With optB88-vdW, we obtain for monoclinic Ga1 In1 N4 Zn1 Zr1 (Pm) a volume of 14.1 Å³/atom.
Calculations on trigonal Mo1 Nb1 W4 (P3m1) with PET-OMat-S (machine-learned potential) (remark: without LO-TO splitting) yield a top optical phonon of 250 cm-1.
With hybrid DFT (HSE06), we obtain for rhombohedral C1 Si8 Sn1 (R3m) an energy of formation of 0.32 eV/atom.
Calculations on hexagonal Cu1 Lu1 O2 (P6₃/mmc) (-1% biaxial strain parallel to (101̄0)) with DFT-PBEsol (remark: without LO-TO splitting) yield a top optical phonon of 758 cm-1.
With DFT-PBEsol, we obtain for hexagonal Al3 Ga2 Pt1 Sc3 (P6̄2m) an energy of formation of -0.88 eV/atom.
Calculations on Hf3TiO8 (C2/m) with DFT-PBEsol yield an energy of formation of -3.39 eV/atom.
Calculations on RhZn2Al6 (P-62m) with DFT (r2SCAN) yield a resistivity from phonons at 300 K (in the basal plane) of 23.02 μΩ cm, a resistivity from phonons at 300 K (along c) of 11.98 μΩ cm, an electron-phonon coupling constant λ of 0.608 and an electrons' mean free path at 300 K of 8.816 nm.
Calculations on wurtzite magnesium telluride with HSE06+BSE yield a refractive index at 589 nm with excitons of 2.741.
With r2SCAN+D4, we obtain for triclinic iodine(III) chloride (P1̄) a volume of 30.2 Å³/atom. Experimentally, ICl3 (P-1) has a volume of 29.24 Å³/atom (123 K, diffraction).
With r2SCAN+SOC, we obtain for orthorhombic Pd1 Pt1 Sn6 Sr2 (Amm2) (remark: doubtful: it includes the strain energy of another functional's geometry) an energy of formation of -0.61 eV/atom.
Calculations on Rb2AuBr (R-3m) with DFT (r2SCAN) (remark: without LO-TO splitting) yield a top optical phonon of 91 cm-1.
With DFT (r2SCAN), we obtain for tetragonal As1 Zr2 (I4/mmm) (uniaxial [001] strain of -2%) (remark: without LO-TO splitting) a top optical phonon of 274 cm-1.
Calculations on hexagonal perovskite barium nickel trioxide with hybrid DFT (HSE06) yield a calculated smallest direct gap of 3.355 eV.
Calculations on rhombohedral Bi1 Mg1 O3 (R3̄) (+1% biaxial strain parallel to (101̄0)) with hybrid DFT (HSE06) yield a calculated band gap of 1.89 eV.
With DFT-PBEsol, we obtain for KRbS (P42/mmc) a calculated band gap of 2.00 eV.
Calculations on cubic Co1 Ir7 (Fm3̄m) with PBEsol+DMFT yield a largest lasting moment of a d shell in the paramagnet of 0.718 μB, a largest instantaneous moment of a d shell of 1.598 μB and a mass enhancement of the quasiparticles of 1.254.
With DFT-PBEsol, we obtain for tetragonal Mo1 Nb7 Ta4 (I4/mmm) a density of states within about 0.4 eV of the Fermi level of 1.263 states/eV per atom, a highest zone-centre vibration of the computed cell of 219.8 cm⁻¹ and an energy of mixing from TaMo2 and TaNb2 in the P4/mmm structure of 0.283 meV/atom.
With DFT (LDA), we obtain for CaMgZn (I4mm) an energy of formation of -0.15 eV/atom.
Calculations on hexagonal Ta1 Zr2 (P6/mmm) with DFT-PBEsol yield a lowest optical phonon at the zone centre (negative if imaginary) of 49.22 cm⁻¹.
Calculations on B6Si (R-3m) with vdW-DF-C09 yield an energy of formation of 0.07 eV/atom. Experimentally, B6Si (phase not stated) has a formation enthalpy of -122 kJ/mol.
Calculations on orthorhombic Hg1 Se1 Sn3 Te3 (Amm2) (keeping the PbSn₃Te₃Se lattice) with hybrid DFT (HSE06) yield a calculated band gap of 0.00 eV.
With DFT-PBEsol, we obtain for rhombohedral ordered Mg₀.₅Cd₀.₅SiS₃ (R3) a hole mass (harmonic mean over directions) of 0.659 m_e, a shear modulus (Hill average) of 35.34 GPa, a Young's modulus (Hill average) of 93.14 GPa, a highest zone-centre vibration of the computed cell of 455.8 cm⁻¹, an energy of mixing from MgSiS3 and CdSiS3 in the R-3 structure of 2.704 meV/atom and a Poisson's ratio (Hill average) of 0.318.
With PET-OMat-S (machine-learned potential), we obtain for trigonal Ca2 F6 Sr1 (P3̄1m) (+1.6% biaxial strain parallel to (0001)) a lowest optical phonon at the zone centre (negative if imaginary) of 87.64 cm⁻¹.
With DFT (r2SCAN), we obtain for Sc2AlN3 (Pmmm) a lowest optical phonon at the zone centre (negative if imaginary) of -60.89 cm⁻¹.
With TM, we obtain for trigonal I6 Ru1 Zr1 (P31m) (remark: doubtful) a hole mass (harmonic mean over directions) of 7.579 m_e.
With RS-DDH+SOC, we obtain for SnB2O3H2 (P31m) a calculated smallest direct gap of 5.538 eV.
With hybrid DFT (HSE06), we obtain for trigonal Nb1 P2 Sb2 Ti3 (P3m1) (uniaxial [0001] strain of +3%) a density of states within about 0.2 eV of the Fermi level of 0.335 states/eV per atom, an energy relative to the unstrained cell of 6.914 meV/atom and a uniaxial stress, positive in tension of 4.185 GPa.
Calculations on MgYCu2Si2 (P-3m1) (on the lattice of MgYPt2Si2) with DFT-PBEsol yield a resistivity from phonons at 300 K (in the basal plane) of 24.86 μΩ cm, a resistivity from phonons at 300 K (along c) of 22.96 μΩ cm, an electron-phonon coupling constant λ of 0.462 and an electrons' mean free path at 300 K of 7.192 nm.
Calculations on monoclinic ordered Zn₀.₅Cd₀.₅S₀.₅Se₀.₅ (Cm) (at 0.5 GPa) with evGW@r2SCAN yield a calculated smallest direct gap of 2.604 eV. Experiment gives Zn0.5Cd0.5S0.5Se0.5 (wurtzite, P63mc) a band gap of 2.45 eV (film, 300 K, optical transmission).
With HISS+SOC, we obtain for monoclinic Br1 Cd3 I2 P1 (Pm) a calculated smallest direct gap of 2.510 eV.
With DFT-PBEsol, we obtain for rhombohedral Cr3 N2 (R3̄m) (remark: without LO-TO splitting) a top optical phonon of 651 cm-1.
Calculations on trigonal lithium iodide (P3̄m1) (uniaxial [11̄00] strain of -0.5%) with HSE06+D3 yield a calculated band gap of 5.22 eV. When unstrained LiI (Fm-3m) is measured, the band gap is 5.9 eV.